Calculated properties

| Compound | Symmetry | Functional | Volume [Å³/atom] | observed |
|---|---|---|---|---|
| VZn2N3 | Cmc2_1 | r²SCAN | 11 | - |
| InTi2N | P6_3/mmc | r²SCAN | 14 | - |
| L10 ZnPt | - | r²SCAN+rVV10 | 14 | volume = 14.40 Å³/atom (diffraction) |
| Cs3SbS4 | R3m | r²SCAN+rVV10 | 35 | Cs3SbS4 (Pnma): volume = 36.21 Å³/atom (298 K, diffraction) |
| K2Ta3O4F9 | P-6m2 | r²SCAN | 15 | - |
| NaBBr4 | I41/a | r²SCAN+rVV10 | 28 | - |
| Ba2As3P4Br | P2_1/m | r²SCAN+rVV10 | 27 | - |
| Hf3GeO8 | I-42m | r²SCAN | 11 | - |
| Na2Ge3O7 | Cmc21 | r²SCAN+rVV10 | 15 | - |
| KYPt2As2 | P63/mmc | GGA-PBEsol | 23 | - |
| RbLiCl2 | Cmcm | r²SCAN | 27 | - |
| ZnBeGe2N4 | Pc | r²SCAN+rVV10 | 10 | - |